Computed values

Crystal; Space group; System; Theory; Remark; Result; observed
MgCdZnSe3; R3m; on the lattice of MgCdZnS3; HSE06; -; calculated band gap 2.54 eV; -
B4 Mo1 V1; Immm, no. 71; -; optB88-vdW; -; density of states within about 0.2 eV of the Fermi energy 0.457 states/eV per atom; -
In2 Li1 Pd1; Fm-3m, no. 225; -; HSE06; doubtful: it includes the strain energy of another functional's geometry; enthalpy of formation -0.58 eV/atom; -
Mo3 Pt2 W3; P-4m2, no. 115; -; PBEsol; -; bulk modulus 305 GPa; -
As2 Ge1 Te4; R-3m, no. 166; (0001) plane strained biaxially by +1.2%; GW (G0W0@r2SCAN); doubtful; calculated lowest direct band-gap energy E_dir 0.439 eV; -
Ag1 In1 Te2; R3m, no. 160; -; r2SCAN+SOC; -; atomic volume 34.3 Å³/atom; Ag1 In1 Te2 (I-42d): volume = 33.02 Å³/atom (diffraction)
Br2 Cs2 I2 Pt1; Pmm2, no. 25; -; PBEsol; -; Debye characteristic temperature from elastic data 100.3 K; -
F3 K3 O3 Te1; R3, no. 146; -; PBEsol; -; "lowest zone-center optical phonon frequency (negative if imaginary) 70.04 1/cm; relative permittivity ε_r (electronic contribution, averaged over directions) 2.459; n_avg (long-wavelength limit, mean over directions) 1.568; refractive index difference n_e − n_o -0.018"; -
Al1 O4 Sb1; P2/c, no. 13; -; HSE06; -; atomic volume 9.9 Å³/atom; -
black orthorhombic CsPbI3; -; (001) plane strained biaxially by -1%; PBEsol; -; calculated lowest direct band-gap energy E_dir 2.444 eV; -
Al8 Cu1 Hg3; Pm-3m, no. 221; -; PET-OMat-S (machine-learned potential); -; bulk modulus 70 GPa; -
Cr1 F3 O3 Rb3; R3, no. 146; -; HSE06; -; lowest zone-center optical phonon frequency (negative if imaginary) 61.20 1/cm; -
full-Heusler MnCo2Al; -; -; r2SCAN; doubtful: the average over energy may be far from the value at the Fermi level itself, and can even change the other way; density of states within about 0.2 eV of the Fermi energy 0.575 states/eV per atom; -
As1 Ca4 O1 Sb1; I4mm, no. 107; -; PBEsol; -; atomic volume 23.8 Å³/atom; -
hexagonal NbB2; -; -; r2SCAN; -; ρ(300 K) 9.9 uOhm cm; resistivity = 32 μΩ cm (300 K)
La2InCuSi2; P-6m2; on the lattice of La2AgCuSi2; vdW-DF-cx; -; density of states within about 0.2 eV of the Fermi energy 0.690 states/eV per atom; -